monoclinic GaAl5P4As2 (space group Cm), biaxial ε∥ = -1%, (001) plane
functional: r²SCAN
me*: 0.41 m_e

cubic calcium pyrotantalate (space group Fd-3m), ε_[111] = -1.6%, uniaxial
functional: r²SCAN
V/N: 13 A^3/atom
measured: unstrained Ca2Ta2O7 (Fd-3m): volume 12.67 Å³/atom (diffraction)

hexagonal TaMo3Se6Te2 (space group P-6m2)
functional: HSE06+D3(BJ)
density of states within about 0.4 eV of the Fermi energy: 0.215 states/eV per atom

orthorhombic CoNi4Pd3 (space group Cmmm)
functional: EAM (force field)
V/N: 13 A^3/atom

triclinic C20H14F4O4 (space group P-1)
functional: r2SCAN+D3(BJ)
V/N: 10 A^3/atom
measured: volume 10.13 Å³/atom (203 K, diffraction)

monoclinic NbVPd10 (space group C2/m)
functional: PET-OMat-S (machine-learned potential)
G_VRH: 69.31 GPa
aggregate Young's modulus Y (VRH): 182.7 GPa
ν_VRH: 0.318
polycrystalline P-wave velocity: 4.870 km/s
S-wave velocity of the polycrystalline material: 2.515 km/s
elastic Debye temperature θD: 338.0 K

orthorhombic La2NiZn3 (space group Pmm2)
functional: MACE-MPA-0 (machine-learned potential)
compression modulus: 49 GPa

orthorhombic Ta2Ni3PdAu2 (space group C222)
functional: r²SCAN
V/N: 14 A^3/atom

hexagonal RbKNaP (space group P6_3mc)
functional: HSEsol
calculated bandgap: 0.9 eV

trigonal FePb2C6P6 (space group P-3)
functional: r²SCAN
me*: 0.42 m_e

SnHg2ZnTe4 (space group R3m)
functional: GGA-PBEsol
density of states within about 0.2 eV of the Fermi energy: 0.298 states/eV per atom

orthorhombic Ge4SPoTe2 (space group Fmm2), biaxial ε∥ = +1.6%, (001) plane
functional: r²SCAN
E_strained − E_unstrained: 3.239 meV atom⁻¹
mean in-plane stress (negative in compression): 1.230 GPa

monoclinic Pb2Si3O8 (space group C2/m)
functional: MACE-MPA-0 (machine-learned potential)
G_VRH: 30.55 GPa
aggregate Young's modulus Y (VRH): 79.42 GPa
ν_VRH: 0.300
polycrystalline P-wave velocity: 4.228 km/s
S-wave velocity of the polycrystalline material: 2.261 km/s
elastic Debye temperature θD: 316.6 K

hexagonal Fe2AsTe (space group P6_3/mmc)
functional: MACE-MPA-0 (machine-learned potential)
c44: 25.44 GPa
ν_VRH: 0.316
polycrystalline P-wave velocity: 2.990 km/s
S-wave velocity of the polycrystalline material: 1.550 km/s
elastic Debye temperature θD: 203.2 K

Sc4N2Te3 (space group Pnma), +3% uniaxial strain along [100]
functional: r2SCANh
calculated bandgap: 1.7 eV

orthorhombic NbTa5Mo6 (space group Immm), at p = 6 GPa
functional: HSE06
density of states within about 0.4 eV of the Fermi energy: 0.606 states/eV per atom

cubic Ba2Ru2O7 (space group Fd-3m), same cell size and shape as Ca2Ru2O7
functional: PBEsol+DMFT
calculated bandgap: 0.0 eV

rhombohedral Mg4Mn3S6Se (space group R3m)
functional: GGA-PBEsol
remark: doubtful: two programs disagree under PBEsol
calculated bandgap: 0.1 eV

tetragonal europium hydride chloride (space group P4/nmm), ε_[110] = -0.5%, uniaxial
functional: GGA-PBEsol
remark: doubtful: the gap is so narrow that the bands may be crossed or inverted
calculated bandgap: 0.1 eV

trigonal Ti3SbO2 (space group P-3m1), at p = 9 GPa
functional: PBEsol+DMFT
largest persistent d-electron local moment in the paramagnet: 0.276 μ_B
largest instantaneous d-electron local moment: 1.615 μ_B
quasiparticle mass enhancement: 1.337

Ta2AlC MAX phase (space group P63/mmc)
functional: r2SCAN+SOC
formation enthalpy: -0.6 eV atom⁻¹

rhombohedral TaNb5P6 (space group R3)
functional: GGA-PBEsol
calculated bandgap: 0.0 eV

hexagonal zinc carbodiimide (space group P6_3/mmc)
functional: GGA-PBEsol
formation enthalpy: 0.0 eV atom⁻¹

triclinic C6H4ClNO2 (space group P-1)
functional: HISS
remark: doubtful
hole effective mass (harmonic mean over directions): 5.129 m_e

cubic RuBiO3 (space group Pm-3m), same cell size and shape as CrBiO3
functional: r²SCAN
mean nearest-neighbour (NN) spacing: 2.086 Å
average Ru-site bond length (6 nearest neighbors): 1.926 Å

Sc7Ni2Te2 (space group Imm2), -3% uniaxial strain along [100]
functional: HSE06
density of states within about 0.4 eV of the Fermi energy: 0.577 states/eV per atom
E_strained − E_unstrained: 6.833 meV atom⁻¹
uniaxial tensile stress (negative in compression): -3.518 GPa

MnCoGe (space group Pnma), +3.38% shear strain between [100] and [001]
functional: CHGNet 0.3.0 (machine-learned potential)
E_strained − E_unstrained: 1.054 meV atom⁻¹
shearing stress (τ): 0.732 GPa

PdNi2Si6 (space group I4/mmm)
functional: MACE-MPA-0 (machine-learned potential)
formation enthalpy: -0.3 eV atom⁻¹

In2S3 (space group R-3c), +5.4% shear strain between [11-20] and [1-100]
functional: GLLB-SC
calculated minimum vertical band gap: 1.714 eV
measured: unstrained In2S3 (β, I41/amd): smallest direct gap 2.03 eV (300 K, optical)

EuCu2Al3 (space group P6/mmm)
functional: GGA-PBEsol
remark: doubtful
density of states within about 0.2 eV of the Fermi energy: 1.095 states/eV per atom

hexagonal GaB3N2As2 (space group P-6m2), same cell size and shape as AlB3N2As2
functional: rev-vdW-DF2
mean nearest-neighbour (NN) spacing: 2.026 Å
average Ga-site bond length (5 nearest neighbors): 2.240 Å

thortveitite-type scandium digermanate, at p = 3 GPa
functional: HSE06+BSE
binding energy E_bind of the lowest momentum-direct exciton: 0.971 eV
first bright exciton energy EX: 5.596 eV
strong optical absorption onset E_onset at 10 μm⁻¹: 5.654 eV
reflectance R at λ = 589 nm: 11.09 %
n(589 nm): 1.999
measured: Sc2Ge2O7 (C2/m) at ambient pressure: refractive index 1.847